## ZnO₂ (Pa-3, no. 205), +3% uniaxial strain along [111], other dimensions held
r²SCAN results
theoretical band gap: 2.7 eV
measured: ZnO2 (Pa-3): band gap = 4.6 eV (nanostructure, optical absorption)

## Ca₂In (Pnma, no. 62), +1% biaxial strain in the (001) plane
r²SCAN results
density of states within about 0.4 eV of the Fermi level: 0.733 states/eV per atom
energy relative to the unstrained cell: 1.043 meV/atom
mean in-plane stress, positive in tension: 0.596 GPa

## Co2MnPd (P4/nmm)
GGA-PBEsol results
volume: 12 Å³/atom

## NaCN (R3m, no. 160)
BEEF-vdW results
mean electron mass: 1.21 m_e

## tetragonal YNbO₄ (I4₁/a, no. 88), +2% biaxial strain in the (001) plane
vdW-DF3-opt2 results
mean electron mass: 2.11 m_e

## Cd₃HfRh₈ (P3m1, no. 156)
BEEF-vdW results
energy of formation: -0.2 eV/atom

## BiO₂ (P4₂/mnm, no. 136), started as Imma
RPA@r2SCAN results
energy of formation: -1.0 eV/atom

## CoTeCl (C2/m)
MS-B86bl results
remark: doubtful: it includes the strain energy of another functional's geometry
energy of formation: -0.4 eV/atom

## CaAg5AlGa (Cmcm)
r²SCAN results
density of states within about 0.4 eV of the Fermi level: 0.302 states/eV per atom

## Cu₂CdGeS₂Te₂ (Ama2, no. 40)
GGA-PBEsol results
density of states within about 0.4 eV of the Fermi level: 0.161 states/eV per atom
energy relative to the Fmm2 order: 24.05 meV/atom

## Mn₂IrNi₃Ga₂ (P-4m2, no. 115)
GGA-PBEsol results
remark: without LO-TO splitting
top optical phonon: 276 cm-1

## Cu2Bi (P63/mmc)
vdW-DF-C09 results
density of states within about 0.2 eV of the Fermi level: 0.384 states/eV per atom